Computed values

In experiments on Co2FeGa (Fm-3m), the saturation moment per atom is 1.3 μB (low temperature compared to Tc, SQUID magnetometry). We ran DFT (LDA) on full-Heusler Co2FeGa and found that its magnetic moment is 1.21 μ_B/atom.
We ran PBE+D3(BJ) on Cu2CdSnO4 [P-3m1, #164] and found that its N(E_F) is 0.327 states/eV per atom, its electron spin polarization in an energy window around E_F is -65.15 % and its maximum local spin moment is 0.196 μ_B.
We ran DFT-PBE on TiSi2O6 [C2, #5] and found that its density is 2.400 g cm⁻³, its average distance from each atom to its closest neighbor is 1.653 Å, its lattice constant a is 9.480 Å, its unit cell dimension b is 5.058 Å, its lattice constant c is 5.775 Å and its lattice angle β of the conventional cell is 91.17 degrees.
We ran revPBE on Sc2InN3 [P-3m1, #164] (P = 4.5 GPa) and found that its hole effective mass (harmonic mean over directions) is 0.420 m_0.
When Ti4VC2N3 [R3m, #160] is calculated with PET-MAD-S 1.6 (machine-learned potential) (remark: without LO-TO splitting), the highest-frequency Γ mode without LO–TO splitting is 658 cm^-1.
When IrNiSi2 [Pmn21, #31] is calculated with MACE-MPA-0 (machine-learned potential), the atomic volume is 13.4 A^3/atom.
In experiments on CuI (F-43m), the volume is 27.74 Å³/atom (diffraction). When gamma-cuprous iodide [F-43m, #216] is calculated with revTPSS, the atomic volume is 27.1 A^3/atom.
We ran MACE-MPA-0 (machine-learned potential) on PbCd3Se2Te2 [Cm] and found that its bulk modulus is 17 GPa.
When Sn3PtSe8 [P-3m1, #164] (-2% equibiaxial strain in (0001)) is calculated with rev-vdW-DF2, the energy difference ΔE with respect to the unstrained lattice is 7.747 meV per atom and the mean biaxial stress (tension positive) is -2.565 GPa.
We ran SCAN on γ-TiAl [P4/mmm] (at 9 GPa) (remark: doubtful: differences from other cells or methods may come from unequal k-meshes, smearings or other settings; without LO-TO splitting) and found that its highest-frequency Γ mode without LO–TO splitting is 328 cm^-1.
We ran DFT-PBEsol on ZrTi5N6 [C2/m, #12] (+0.5% axial strain in the [100] direction) and found that its electronic density of states near the Fermi level (within about 0.4 eV) is 0.410 states/eV per atom, its energy difference ΔE with respect to the unstrained lattice is 0.303 meV per atom and its longitudinal stress in uniaxial tension (+) or compression (−) is 2.112 GPa.
In experiments on AlSb (F-43m), the bulk modulus is 58.2 GPa (zincblende). We ran DFT-r2SCAN on AlSb [F-43m] and found that its bulk modulus is 56 GPa.
When SrAl2ZrO6 [R32] is calculated with DFT-PBE, the formation energy from the elements is -2.97 eV per atom.
When WMoN2 [P3m1, #156] (+1.5% equibiaxial strain in (0001), other strain components zero) is calculated with vdW-DF-cx, the electronic density of states near the Fermi level (within about 0.2 eV) is 0.345 states/eV per atom.
When Cs2Li3CrO4 [Ibam, #72] is calculated with PBE+U, the formation energy from the elements is -1.91 eV per atom.
We ran DFT-PBEsol on a freestanding sheet of Pt3SeS5 (biaxial strain ε_∥ = +1.5%) and found that its average distance from each atom to its closest neighbor is 2.401 Å, its thickness excluding van der Waals radii is 2.510 Å, its shortest Se–X distance (X in the first shell) is 2.492 Å and its longest Se bond length in the first coordination shell is 2.492 Å.
We ran DFT-PBE on Cu4GeSiSb4 [Amm2, #38] and found that its electronic density of states near the Fermi level (within about 0.2 eV) is 0.473 states/eV per atom.
We ran DFT-PBE on Si2CO6 [C2, #5] and found that its CBM effective mass is 0.76 m_0.
When ReTe2 [P-3m1] is calculated with MACE-MPA-0 (machine-learned potential) (remark: doubtful: it includes the strain energy of another functional's geometry), the formation energy from the elements is 0.28 eV per atom.
As measured, GaSb (zinc blende, F-43m) at ambient pressure has a band gap of 0.72 eV (300 K, optical absorption). When gallium antimonide [I-4m2, #119] (P = 1.5 GPa) is calculated with LAK, the computed band gap is 0.00 eV.
We ran DFT-PBEsol on ZnPtF6 [R-3, #148] (+0.5% axial strain in the [11-20] direction) (remark: doubtful) and found that its hole effective mass (harmonic mean over directions) is 3.191 m_0.
In the lab, unstrained Sb2Se2Te (R3m) shows a volume of 28.79 Å³/atom (diffraction). We ran PBE+D3 on Sb2Se2Te [R-3m, #166] (+1% equibiaxial strain in (0001)) and found that its atomic volume is 29.8 A^3/atom.
We ran WC on InAlSb2 [R-3m] and found that its electronic density of states near the Fermi level (within about 0.2 eV) is 0.608 states/eV per atom and its mean magnitude of the group velocity on the Fermi surface is 7.560 10⁵ m/s.
When WRuIrCo [Pmmm, #47] is calculated with DFT-PBEsol, the polycrystalline transverse sound velocity is 3.486 km s⁻¹ and the Debye temperature (elastic) is 487.4 K.
We ran DFT-PBEsol on PtNiGe2 [Pmn21, #31] (+1% equibiaxial strain in (001)) and found that its electronic density of states near the Fermi level (within about 0.2 eV) is 0.303 states/eV per atom, its energy difference ΔE with respect to the unstrained lattice is 1.683 meV per atom and its mean biaxial stress (tension positive) is 2.060 GPa.
We ran PET-MAD-S 1.6 (machine-learned potential) on a freestanding sheet of Ge2SSe (biaxial strain ε_∥ = +2.4%) (remark: doubtful: it relaxed to a cell whose proportions differ from the given one's by over 8%) and found that its energy difference ΔE with respect to the unstrained lattice is 6.121 meV per atom and its avg. in-plane σ_2D (tension > 0) is 0.901 N/m.
When Ir2NbMoO8 [Pm, #6] is calculated with DFT-PBEsol (remark: doubtful: the run may have ended in a false, metastable or unconverged electronic or spin state), the magnetic moment is 0.00 μ_B/atom.
We ran DFT-PBEsol on Sc2GaAlO6 [P-6m2] (+2.4% uniaxial strain along [11-20]) and found that its atomic volume is 10.7 A^3/atom.
When lithium cuprate [C2/c, #15] (-1.5% strain along [100], no Poisson relaxation) is calculated with DFT (LDA), the average distance from each atom to its closest neighbor is 1.855 Å, the shortest Cu–X distance (X in the first shell) is 1.810 Å and the longest Cu bond length in the first coordination shell is 1.810 Å.
Experiment gives unstrained H2CdO2 (Cm) a volume of 9.85 Å³/atom (diffraction). We ran r2SCAN+D3(BJ)-ATM on H2CdO2 [P-3m1] (-1% uniaxial strain along [0001]) and found that its atomic volume is 9.7 A^3/atom.
We ran DFT-r2SCAN on Sc2TaVO8 [I-4, #82] (-3% equibiaxial strain in (001)) and found that its lattice constant a is 4.787 Å, its lattice constant c is 10.80 Å, its density is 6.037 g cm⁻³, its average distance from each atom to its closest neighbor is 1.846 Å, its shortest O–X distance (X in the first shell) is 1.716 Å and its longest O bond length in the first coordination shell is 2.231 Å.
Measurements on PbTe (Fm-3m) find a volume of 33.61 Å³/atom (298 K, diffraction). We ran DFT-r2SCAN on rock-salt PbTe [Fm-3m] and found that its atomic volume is 34.7 A^3/atom.